Calculated properties

## beta-WB (Cmcm), +1.2% uniaxial strain along [010]
DFT-r2SCAN results
average volume per atom: 10.4 Å^3/atom
observed: unstrained WB (I41/amd): volume 10.27 Å³/atom (diffraction)

## AgBPt<sub>2</sub> (P-3m1)
DFT-r2SCAN results
elastic-constant Debye temperature T<sub>D</sub>: 213.4 K

## AgAlO<sub>2</sub> (I-42d)
DD-r2SCANH results
calculated smallest direct gap: 3.410 eV

## Al<sub>3</sub>AsPSb (P3m1)
DFT-r2SCAN results
calculated band gap E<sub>g</sub>: 0.59 eV

## Cu<sub>2</sub>I<sub>4</sub>Zn (P-42m)
DFT-HSE06 results
density: 5.161 g/cm3
average nearest-neighbour interatomic distance: 2.645 angstrom
length of lattice vector a: 6.138 angstrom
lattice parameter c: 5.979 angstrom
average of the 3 shortest interatomic distances from the I site: 2.645 angstrom

## ordered Cd<sub>0.25</sub>Zn<sub>0.75</sub>Se<sub>0.5</sub>Te<sub>0.5</sub> (Cm)
DFT (LDA) results
formation energy per atom: -0.37 eV/atom

## Pd3Zn (P-6m2)
optB86b-vdW results
formation energy per atom: -0.24 eV/atom

## BrClCuLi<sub>4</sub>N (Imm2), (010) plane strained biaxially by +1%, remaining dimensions unchanged
DFT-r2SCAN results
E<sub>strained</sub> − E<sub>unstrained</sub>: 1.284 meV per atom
mean biaxial stress (tension positive): 1.222 GPa

## Ga<sub>2</sub>Te<sub>3</sub> (P2<sub>1</sub>/m)
revTPSS results
remark: doubtful: it includes the strain energy of another functional's geometry
formation energy per atom: -0.23 eV/atom
observed: Ga2Te3 (α, F-43m): formation enthalpy -239 kJ/mol, or -0.495 eV/atom

## CaInZn<sub>2</sub> (Fm-3m)
DFT-HSE06 results
DOS within ~0.2 eV of E<sub>F</sub>: 0.320 states/eV per atom

## BeZn2CdSeTe3 (Pm), at 4 GPa
DFT-HSE06 results
calculated band gap E<sub>g</sub>: 1.92 eV

## AgCd<sub>2</sub>GaSSe<sub>3</sub> (Cm)
DFT-PBEsol results
isotropic aggregate V<sub>P</sub>: 3.836 km s⁻¹
v<sub>t</sub> (polycrystal): 1.781 km s⁻¹
elastic-constant Debye temperature T<sub>D</sub>: 203.5 K